OFR2 gives PaFeCo$_{4}$ (#187) a largest local moment of 2.14 μ_B, a magnetisation μ$_{0M}$ of 0.95 T, an absolute DOS spin polarization at E$_{F}$ of 64 % and an energy of the lowest non-ferromagnetic order relative to the ferromagnetic state of 32 meV per magnetic atom.
r2SCAN+U gives orthorhombic LaCrO3 a largest local moment of 2.37 μ_B, a magnetisation μ$_{0M}$ of 0.00 T and an energy of the lowest non-ferromagnetic order relative to the ferromagnetic state of -63 meV per magnetic atom. Experiment gives LaCrO3 (Pnma) an ordered moment of 2.8 μB (powder, for Cr, neutron diffraction).
r2SCAN+U gives LiFe$_{2}$F$_{7}$ (#14) a largest local moment of 4.08 μ_B, a magnetisation μ$_{0M}$ of 0.00 T and an energy of the lowest non-ferromagnetic order relative to the ferromagnetic state of -91 meV per magnetic atom.
r²SCAN predicts that Cs$_{7}$Cu$_{3}$As$_{2}$ (#164) (remark: the magnetic order is undecided) has a largest local moment of 0.04 μ_B, a magnetisation μ$_{0M}$ of 0.02 T and an absolute DOS spin polarization at E$_{F}$ of 5 %.
r2SCAN+U gives SrMn$_{2}$O$_{3}$ (#164) a largest local moment of 4.31 μ_B, a magnetisation μ$_{0M}$ of 0.00 T and an energy of the lowest non-ferromagnetic order relative to the ferromagnetic state of -38 meV per magnetic atom.
r2SCAN+U+rVV10 gives Ni$_{2}$SiO$_{4}$ spinel a largest local moment of 1.70 μ_B, a magnetisation μ$_{0M}$ of 0.00 T and an energy of the lowest non-ferromagnetic order relative to the ferromagnetic state of -2 meV per magnetic atom. In the lab, Ni2SiO4 (Pnma) shows an ordered moment of 2.03 μB (for Ni, 2 K, neutron powder diffraction).
r²SCAN predicts that FeCo$_{3}$Ni$_{4}$ (#38) has a largest local moment of 3.02 μ_B, a magnetisation μ$_{0M}$ of 1.52 T, an absolute DOS spin polarization at E$_{F}$ of 32 % and an energy of the lowest non-ferromagnetic order relative to the ferromagnetic state of 104 meV per magnetic atom.
r²SCAN predicts that Fe2Ga3N5 (Cmc21) has a largest local moment of 3.44 μ_B, a magnetisation μ$_{0M}$ of 0.00 T and an energy of the lowest non-ferromagnetic order relative to the ferromagnetic state of -396 meV per magnetic atom.
r2SCAN+U+rVV10 predicts that güggenite (Cu$_{2}$MgO$_{3}$) has a largest local moment of 0.64 μ_B, a magnetisation μ$_{0M}$ of 0.00 T and an energy of the lowest non-ferromagnetic order relative to the ferromagnetic state of -86 meV per magnetic atom. Experimentally, Cu2MgO3 (Pmmn) has an ordered moment of 0.32 μB (for Cu).
r²SCAN predicts that ScCo$_{2}$B$_{2}$ (#44) has a largest local moment of 1.48 μ_B, a magnetisation μ$_{0M}$ of 0.00 T, an absolute DOS spin polarization at E$_{F}$ of 0.00 % and an energy of the lowest non-ferromagnetic order relative to the ferromagnetic state of -35 meV per magnetic atom.
r2SCAN+U gives MoO$_{2}$F (#176) (remark: the magnetic order is undecided) a largest local moment of 0.43 μ_B, a magnetisation μ$_{0M}$ of 0.06 T and an energy of the lowest non-ferromagnetic order relative to the ferromagnetic state of 0.0 meV per magnetic atom.
r2SCAN+U predicts that CsCoMn$_{2}$O$_{6}$ (#193) (remark: the magnetic order is undecided) has a largest local moment of 2.67 μ_B, a magnetisation μ$_{0M}$ of 0.47 T and an energy of the lowest non-ferromagnetic order relative to the ferromagnetic state of 0.0 meV per magnetic atom.
r²SCAN gives Ge2IrO6 (P42/mnm) (remark: the magnetic order is undecided) a largest local moment of 0.46 μ_B, a magnetisation μ$_{0M}$ of 0.00 T and an energy of the lowest non-ferromagnetic order relative to the ferromagnetic state of -1 meV per magnetic atom.
r2SCAN+U gives CaMnO3 (R-3) a largest local moment of 2.64 μ_B, a magnetisation μ$_{0M}$ of 0.00 T and an energy of the lowest non-ferromagnetic order relative to the ferromagnetic state of -22 meV per magnetic atom. Experiment gives CaMnO3 (perovskite, Pnma) an ordered moment of 2.6 μB (for Mn, neutron diffraction).
r2SCAN+U predicts that VWO$_{4}$ (#65) has a largest local moment of 1.55 μ_B, a magnetisation μ$_{0M}$ of 0.53 T and an energy of the lowest non-ferromagnetic order relative to the ferromagnetic state of 10 meV per magnetic atom.
r²SCAN gives LaGd4Y3O8Te2F4 (P4mm) a largest local moment of 6.86 μ_B and an energy of the lowest non-ferromagnetic order relative to the ferromagnetic state of -2 meV per magnetic atom.